Computed values

MnFeCo2 in P4/mmm
functional: SCAN
remark: doubtful: it includes the strain energy of another functional's geometry
ΔH_f: -0.2 eV atom⁻¹

Zr2SnSiO8 in Pmmm
functional: DFT-HSE06
calculated minimum direct band gap: 3.340 eV

trigonal lanthanum scandate in P3m1
functional: DFT-PBE
volume: 14 A^3/atom
expt.: LaScO3 (Pnma): volume 13.31 Å³/atom (diffraction)

orthorhombic Co₃Pd in Cmmm
functional: DFT (LDA)
mean Fermi velocity ⟨v_F⟩: 2.746 10⁵ m/s
DOS spin polarization near E_F: -76.49 %
largest local magnetic moment (spin contribution): 1.770 μ_B

hexagonal Sn₃P₄ in P6₃/m
functional: DFT (LDA)
bulk elastic modulus: 44 GPa

MgHg2ZnO4 in Pmmm, at 3 GPa
functional: DFT-PBE
volume: 13 A^3/atom

rhombohedral AlGa₅N₆ in R3
functional: MACE-MPA-0 (machine-learned potential)
C44: 84.76 GPa
Hill-averaged Poisson ratio: 0.234
estimated Vickers hardness (empirical correlation): 15.50 GPa
longitudinal sound velocity v_l (polycrystalline): 7.314 km/s
transverse sound velocity v_t of the polycrystalline aggregate: 4.311 km/s
θ_D from elastic constants: 629.8 K

rhombohedral ordered Ga₁.₅Al₀.₅O₃ in R3, +4.5% (0001) biaxial strain
functional: DFT-PBE
average electron effective mass: 0.22 mₑ

trigonal ordered SnS₁.₅Se₀.₅ in P3m1, pressurized to 2 GPa
functional: r²SCAN+D3(BJ)
volume: 22 A^3/atom

Cr4S3Se3 in R3, +0.8% uniaxial strain along [0001]
functional: DFT-PBE
net spin moment: 0.0 μB/atom

orthorhombic SnHfPb₂O₆ in Pmm2
functional: SCAN
calculated E_gap: 2.7 eV

trigonal Mg₃H₄O₅ in P-3m1, uniaxially strained by -1% along [1-100]
functional: PBE0@PBE
calculated E_gap: 6.8 eV